compound & symmetry & case & experimental value & method & result \\
\hline
Gd2S3-type Y2O3 & Pnma & - & Y2O3 (Ia-3): shear modulus 67 GPa, Poisson's ratio 0.29 (Raytran commercial grade), longitudinal speed of sound 6.88 km/s (at room temperature, by a pulse-echo method, on a polycrystal), transverse speed of sound 3.712 km/s (polycrystal, 99.7% dense, ultrasonic); Y2O3 (cubic, Ia-3): Young's modulus 179 GPa (ceramic), Debye temperature 465 K (single crystal) & MACE-MPA-0 (machine-learned potential) & Hill shear modulus 62.99 GPa; Hill-averaged Young's modulus 163.3 GPa; polycrystalline Poisson's ratio ν (Hill average) 0.296; longitudinal sound velocity v_l (polycrystalline) 6.182 km/s; polycrystalline transverse sound velocity 3.327 km/s; Debye temperature Θ_D from the average sound velocity 468.2 K \\
monoclinic Se6Sn5(010) & C2/m, monoclinic & 18.4 Å thick layer & - & r²SCAN & N(E) within ~0.2 eV of E_F 0.205 states/eV per atom \\